| compound | space group | system | functional | remark | result | expt. |
|---|---|---|---|---|---|---|
| HfO6Sr2Zr | Pmm2, #25 | - | LDA | - | calculated E_g 3.3 eV | - |
| MoNbSe4 | P-6m2, #187 | -1.6% biaxial strain in the (0001) plane | PBE+D3(BJ) | - | mean atomic volume 20 Å³ per atom | - |
| La4O12Zr3 | R-3, #148 | +1% biaxial strain in the (0001) plane | PBEsol | - | ε_⊥ (normal to the (0001) plane) -0.990 % | - |
| Ag2In | P63/mmc, #194 | at 2.5 GPa | PBE | - | volume strain ε_V -3.123 % | - |
| MgAl2SnO6 | P-3m1 | -3% biaxial strain in the (0001) plane | vdW-DF2 | - | calculated E_g 0.0 eV | - |
| GeHfN8Si4 | Pm, #6 | +0.75% uniaxial strain along [010] | PBEsol | - | E_strain 0.752 meV/atom; uniaxial stress (+ tensile, − compressive) 2.851 GPa | - |
| zinc-blende HgSe | F-43m, #216 | - | PBE+U | - | B_0 42 GPa | bulk modulus 53.8 GPa |
| GeSiVZr | Pmm2, #25 | -1.2% biaxial strain in the (001) plane | PBEsol | - | mean atomic volume 16 Å³ per atom | - |
| PbSeTeZn | Pmm2, #25 | - | r2SCAN+D3(BJ) | - | calculated E_g 0.0 eV | - |
| MoRu | P-6m2, #187 | +1.2% biaxial strain in the (0001) plane | PBEsol | - | lattice parameter along the a axis 2.772 Å; c lattice constant 4.367 Å; ρ 11.26 g cm⁻³; mean nearest-neighbor separation 2.707 Å; distance from ruthenium to the closest atom in its first coordination shell 2.707 Å; maximum distance from Ru to its first-shell neighbors 2.772 Å | - |
| La2LiRh2 | P4/mbm, #127 | - | RPBE | - | calculated E_g 0.0 eV | - |
| AlMg | R-3m, #166 | +1.5% uniaxial strain along [1-100] | PET-OMat-S (machine-learned potential) | - | mean atomic volume 20 Å³ per atom | - |
| GaN | - | - | PBE | - | B_0 174 GPa | bulk modulus 187 GPa (wurtzite, bulk material, high-pressure X-ray diffraction) |
| zinc-blende Si0.5Ge0.5 | - | at 4 GPa | GFN1-xTB (tight binding) | - | mean atomic volume 22 Å³ per atom | - |
| CrSnTe3 | R-3, #148 | - | LDA (VWN) | - | maximum local spin moment 3.009 μB | - |
| ordered In0.2Ga0.8As | Imm2, #44 | -1% biaxial strain in the (001) plane | AM05 | - | E_strain 1.602 meV/atom; average in-plane stress (tensile positive) -1.071 GPa | - |
| ordered Zr0.5Hf0.5C | R-3m, #166 | - | PBEsol | - | mean atomic volume 12 Å³ per atom | - |
| 1T-S2V | - | on the lattice of PtS2 | LDA | - | magnetization M 0.4 μ_B/atom | - |
| BiCsF4 | R-3m, #166 | +1.5% shear strain between [0001] and [1-100] | LDA | - | E_strain 0.286 meV/atom; stress in shear 0.322 GPa | - |
| CPbSiSn | P3m1, #156 | - | PBE | doubtful: it includes the strain energy of another functional's geometry | E_form 0.5 eV atom⁻¹ | - |
| NbO5Ta | Pmc21, #26 | - | PBEsol | - | static ε_r 15 | - |
| TaVC | P3m1 | - | r²SCAN | - | electronic density of states near the Fermi level (within about 0.2 eV) 0.321 states/eV per atom; avg. Fermi velocity v_F 2.940 10⁵ m/s | - |
| monoclinic AlGaO3 | C2/m, #12 | - | PBEsol | - | ρ 4.858 g cm⁻³; mean nearest-neighbor separation 1.847 Å; lattice parameter along the a axis 12.02 Å; b lattice parameter 2.963 Å; c lattice constant 5.728 Å; β angle of the conventional unit cell 104.2 degrees | - |
| O5SbTa | Pm, #6 | - | PBE | - | ρ 6.426 g cm⁻³; mean nearest-neighbor separation 1.938 Å; lattice parameter along the a axis 3.895 Å; b lattice parameter 3.863 Å; c lattice constant 6.819 Å; β angle of the conventional unit cell 105.5 degrees | - |
| LiNbO2 | P63/mmc | - | PBEsol | - | lattice parameter along the a axis 2.891 Å; c lattice constant 10.39 Å; ρ 5.821 g cm⁻³; mean nearest-neighbor separation 2.110 Å; distance from oxygen to the closest atom in its first coordination shell 2.105 Å; maximum distance from O to its first-shell neighbors 2.125 Å | a = 2.906, c = 10.447 Å (hexagonal, X-ray powder diffraction) |
| CaIn2 | P63/mmc | -1.2% biaxial strain in the (0001) plane | LDA | - | electronic density of states near the Fermi level (within about 0.2 eV) 0.164 states/eV per atom; E_strain 3.149 meV/atom; average in-plane stress (tensile positive) -1.773 GPa | - |
| Fe2O6PbSn | R3, #146 | +4.5% shear strain between [1-100] and [11-20] | PBEsol | - | magnetization M 0.0 μ_B/atom | - |
| fcc Ru | - | - | PBE | - | C44 242.2 GPa; Hill-averaged Poisson ratio 0.253; speed of sound (longitudinal, polycrystalline) 6.782 km s⁻¹; S-wave velocity of the polycrystalline material 3.902 km s⁻¹; Debye temperature (elastic) 537.1 K | Ru (P63/mmc): longitudinal speed of sound 6.534 km/s (298 K); Ru (hcp, P63/mmc): Poisson's ratio 0.25, transverse speed of sound 3740 m/s; Ru (hexagonal, P63/mmc): Debye temperature 600 K (approximate) |
| CHf8Mo4N3 | P-3m1, #164 | - | PET-OMAD-S (machine-learned potential) | - | mean atomic volume 15 Å³ per atom | - |
| HfSSe | - | 2D slab, +1.6% uniaxial strain along a shortest lattice vector | LDA | - | ionization potential (IP) 6.0 eV | - |
| La2Ir2Ga3Sb3 | Cm | - | PBE | - | E_form -0.6 eV atom⁻¹ | - |
| Al2Ba3Sn2 | Immm, #71 | - | r²SCAN | - | mean atomic volume 36 Å³ per atom | volume 35.41 Å³/atom (diffraction) |